{"formula": "WSe2", "case": "nanosheet, ε_yy = +6%, other strain components zero, y in-plane and ⊥ shortest lattice vector", "xc": "GFN1-xTB (tight binding)", "calculated band gap [eV]": 0.00}
{"formula": "orthorhombic HfTi3O8", "sg": "Immm", "case": "biaxially strained by +3.6% in the (001) plane", "xc": "GFN1-xTB (tight binding)", "volume [Å³ per atom]": 10.3}
{"formula": "trigonal ZrMoN2", "sg": "P-3m1", "xc": "DFT (r2SCAN)", "mean Fermi velocity [10⁵ m/s]": 3.476}
{"formula": "rocksalt CrN", "sg": "Fm-3m", "xc": "DFT (PBEsol)", "remark": "not the ground state", "volume [Å³ per atom]": 8.4, "expt.": "volume = 8.92 Å³/atom (diffraction)"}
{"formula": "Sn3SiO8", "sg": "Cmmm", "case": "at 5 GPa", "xc": "rigid-ion Morse (force field)", "volume [Å³ per atom]": 10.8}
{"formula": "monoclinic K2PbSnO3", "sg": "C2", "xc": "PBE+D3(BJ)", "remark": "doubtful", "electron effective mass [electron masses]": 0.48}
{"formula": "orthorhombic Al4P3As", "sg": "Amm2", "xc": "GFN1-xTB (tight binding)", "remark": "without LO-TO splitting", "highest zone-center phonon [cm⁻¹]": 384}
{"formula": "rhombohedral NaTi6Cr2O13", "sg": "R-3", "xc": "PBE+U", "largest spin moment on one atom [μB]": 2.890}
{"formula": "CdPbO2", "sg": "P4mm", "case": "at 3 GPa", "xc": "SevenNet-0 (machine-learned potential)", "volume [Å³ per atom]": 17.0}
{"formula": "tetragonal HfZrO4", "sg": "P-4m2", "case": "+1.5% shear, axes [001] and [110]", "xc": "DFT (PBEsol)", "mean distance to the nearest neighbour [Å]": 2.065, "shortest distance from Zr to its first shell of neighbours [Å]": 2.072, "longest distance from Zr to its first shell of neighbours [Å]": 2.073}
{"formula": "rhombohedral BiSbSe2Te", "sg": "R3m", "xc": "DFT (PBEsol)", "electron effective mass [electron masses]": 0.20}
{"formula": "tetragonal SnSi3", "sg": "P-4m2", "case": "biaxially strained by +1.5% in the (001) plane", "xc": "PBE0", "calculated smallest direct gap [eV]": 1.819}
{"formula": "tetragonal Hf2ZrSiO8", "sg": "I-4m2", "xc": "DFT (r2SCAN)", "remark": "doubtful: it includes the strain energy of another functional's geometry", "formation energy [eV per atom]": -3.48}
{"formula": "ferroelectric LiNbO3", "sg": "R3c", "xc": "DFT (PBE)", "hole mass (harmonic mean over directions) [m_e]": 1.895}
{"formula": "tetragonal NbP", "sg": "I41md", "xc": "AM05", "formation energy [eV per atom]": -1.11}
{"formula": "Cu3Au-type PtCu3", "xc": "PW91", "density of states within about 0.2 eV of the Fermi level [states/eV per atom]": 0.443}
{"formula": "monoclinic Sn2HfGeN4", "sg": "Cm", "case": "+3.6% shear, axes [100] and [010]", "xc": "DFT (PBE)", "mean distance to the nearest neighbour [Å]": 1.998, "shortest distance from Sn to its first shell of neighbours [Å]": 2.232, "longest distance from Sn to its first shell of neighbours [Å]": 2.306}
{"formula": "tetragonal CaPbCl4", "sg": "P4/nmm", "xc": "revTPSS", "hole mass (harmonic mean over directions) [m_e]": 1.742}
{"formula": "orthorhombic CaTiO3", "sg": "Pnma", "xc": "MACE-MPA-0 (machine-learned potential)", "volume [Å³ per atom]": 11.5, "expt.": "volume = 11.18 Å³/atom (diffraction)"}
{"formula": "ZrS2", "sg": "P-3m1", "case": "-1.5% biaxial strain in the (0001) plane, other dimensions held", "xc": "PBE+D3(BJ)", "hole mass (harmonic mean over directions) [m_e]": 0.568, "energy relative to the unstrained cell [meV/atom]": 5.386, "mean in-plane stress, positive in tension [GPa]": -2.615}
{"formula": "C40 VGe2", "xc": "PW91", "density of states within about 0.2 eV of the Fermi level [states/eV per atom]": 0.631}
{"formula": "tetragonal CsRbPb2Cl6", "sg": "P4/mmm", "xc": "DFT (PBEsol)", "volume [Å³ per atom]": 35.1}
{"formula": "Sr2ZrPbO6", "sg": "C2/m", "xc": "SevenNet-0 (machine-learned potential)", "shear modulus (Hill average) [GPa]": 57.92, "Young's modulus (Hill average) [GPa]": 150.4, "Poisson's ratio (Hill average)": 0.298, "longitudinal speed of sound in a polycrystal [km/s]": 5.627, "transverse speed of sound in a polycrystal [km/s]": 3.017, "elastic Debye temperature [K]": 407.9}
{"formula": "Ga3AlO6", "sg": "Cm", "xc": "MACE-MPA-0 (machine-learned potential)", "volume [Å³ per atom]": 10.5}
{"formula": "WMo2", "sg": "C2/m", "case": "+5.4% shear strain between [010] and [001]", "xc": "DFT (r2SCAN)", "mean distance to the nearest neighbour [Å]": 2.691, "shortest distance from W to its first shell of neighbours [Å]": 2.691, "longest distance from W to its first shell of neighbours [Å]": 2.777}
{"formula": "monoclinic YSc2AlN4", "sg": "Pm", "xc": "PET-OMAD-S (machine-learned potential)", "shear modulus (Hill average) [GPa]": 51.02, "Young's modulus (Hill average) [GPa]": 137.1, "Poisson's ratio (Hill average)": 0.343, "longitudinal speed of sound in a polycrystal [km/s]": 7.245, "transverse speed of sound in a polycrystal [km/s]": 3.542, "elastic Debye temperature [K]": 499.1}
{"formula": "tetragonal LaNi2Ge2", "sg": "I4/mmm", "xc": "DFT (PBE)", "remark": "doubtful: it includes the strain energy of another functional's geometry", "formation energy [eV per atom]": -0.62}
{"formula": "tetragonal Th2N2Te", "sg": "I4/mmm", "xc": "DFT (r2SCAN)", "electron effective mass [electron masses]": 0.57}
{"formula": "cubic Ni4SnGeO8", "sg": "F-43m", "xc": "PBE+U", "lattice constant a [Å]": 8.479}
{"formula": "hexagonal WMoS4", "sg": "P-6m2", "case": "using the WMoSe4 cell parameters", "xc": "r2SCAN+rVV10", "lowest optical phonon at the zone centre (negative if imaginary) [cm⁻¹]": 15.58}
{"formula": "tetragonal Sc2AlN3", "sg": "I-4m2", "xc": "vdW-DF-cx", "electron effective mass [electron masses]": 0.64}
{"formula": "LiNbO3-type MgSiO3", "xc": "rigid-ion Morse (force field)", "shear modulus (Hill average) [GPa]": 93.31, "Young's modulus (Hill average) [GPa]": 243.6, "elastic constant C11 [GPa]": 423.4, "elastic constant C12 [GPa]": 174.9, "elastic constant C13 [GPa]": 97.73, "elastic constant C33 [GPa]": 323.8, "expt.": "MgSiO3 (Ca-poor pyroxene): shear modulus = 76 GPa; MgSiO3 (phase not stated): Young's modulus = 90 GPa (ceramic)"}